Calculated properties

Within GFN1-xTB (tight binding), tetragonal ordered Si0.5Ge0.25Sn0.25 (P-4m2) (under biaxial strain of +2.4% in the (001) plane, other dimensions fixed) is found to have a lowest optical phonon at the zone centre (negative if imaginary) of 57.60 cm⁻¹.
GaAl2N3 (P3m1) (P3m1 order with 33% unlike pairs) was studied in HSE06@PBE, where its calculated smallest direct gap equals 4.484 eV. In the lab, GaAl2N3 (alloy, P63mc) shows a band gap of 4.87 eV (film, optical transmittance and reflectance).
Within HSE03, monoclinic magnesium metavanadate (MgV2O6) (C2/m) (P = 2 GPa) is found to have a calculated smallest direct gap of 3.627 eV.
tetragonal WAl3 (I4/mmm) was studied in DFT-r2SCAN, where its volume equals 14.8 Å³ per atom.
monoclinic HfZrTa2O8 (Pm) was studied in DFT-r2SCAN, where its volume equals 11.1 Å³ per atom.
rhombohedral Sc2YAlO6 (R3) was studied in DFT-r2SCAN, where its formation energy equals -3.71 eV per atom.
Within DFT-r2SCAN, monoclinic Sn4SiGeAs8 (Pm) is found to have a volume of 28.8 Å³ per atom.
Within PET-OMAD-S (machine-learned potential), monoclinic Ti2MoPtSi4 (Pm) is found to have a formation energy of -0.55 eV per atom.
Within DFT (LDA), hexagonal TiGe (P63/mmc) (initial space group P63/mmc) is found to have a density of states within about 0.2 eV of the Fermi level of 0.251 states/eV per atom and a mean Fermi velocity of 3.363 10⁵ m/s.
Within GFN1-xTB (tight binding), rhombohedral SnSi5C6 (R3) (+0.8% biaxial strain parallel to (0001)) is found to have a hole mass (harmonic mean over directions) of 0.932 m_e, an energy relative to the unstrained cell of 2.098 meV/atom and a mean in-plane stress, positive in tension of 3.576 GPa.
Ti5CoSn3 (P63/mcm) was studied in DFT-PBE, where its volume equals 17.8 Å³ per atom.
trigonal ordered ZrSe0.25Te1.75 (P3m1) was studied in DFT-r2SCAN (remark: doubtful: it includes the strain energy of another functional's geometry), where its formation energy equals -1.00 eV per atom.
Within MACE-MPA-0 (machine-learned potential), 3C-SiC (F-43m) (+1.2% uniaxial strain along [001]) is found to have a volume of 10.6 Å³ per atom. Experimentally, unstrained SiC (F-43m) has a volume of 10.35 Å³/atom (diffraction).
Within DFT-PBEsol, NbTa (P4/mmm) is found to have a volume of 18.0 Å³ per atom.
cubic AlB3P4 (P-43m) (uniaxial strain ∥ [111]: +1.5%, transverse dimensions constant) was studied in B3PW91, where its calculated band gap equals 2.20 eV.
Within PET-OMAD-S (machine-learned potential), monoclinic ordered TiGe0.5Si1.5 (P2/c) is found to have a volume of 14.2 Å³ per atom.
orthorhombic TiSnAs2Te2 (Imm2) was studied in MACE-MPA-0 (machine-learned potential), where its formation energy equals -0.31 eV per atom.
monoclinic SnZrSe3Te (P21/m) was studied in PBE+D3(BJ), where its volume equals 26.6 Å³ per atom.
orthorhombic ordered Zr0.5Ti0.5Si (Pmn21) (+1% biaxial strain parallel to (001)) was studied in DFT-PBEsol, where its longest distance from Si to its first shell of neighbours equals 2.929 Å and its strain normal to the (001) plane equals -0.506 %.
SnGeSi10 (Cm) (-2.4% biaxial strain in the (010) plane) was studied in DFT-PBE, where its longest distance from Sn to its first shell of neighbours equals 2.537 Å and its strain normal to the (010) plane equals 1.345 %.
rock salt lead sulfide (P = 4 GPa) was studied in PET-OMat-S (machine-learned potential), where its bulk modulus equals 66 GPa. In the lab, PbS (galena, Fm-3m) at ambient pressure shows a bulk modulus of 58.6 GPa (single crystal, 298 K, adiabatic).
Within PBE+rVV10L, trigonal TiMoSe3Te (P3m1) (remark: doubtful: it includes the strain energy of another functional's geometry) is found to have a formation energy of -0.72 eV per atom.
Within revTPSS, ZnMnTe2 (Pmmm) (+2.25% biaxial strain in the (010) plane, other dimensions held) is found to have a net magnetic moment of 0.00 μB per atom.
CdAl2SnO6 (P-3m1) (-0.75% biaxial strain in the (0001) plane) was studied in rev-vdW-DF2 (remark: without LO-TO splitting), where its highest zone-center phonon frequency equals 858 cm⁻¹.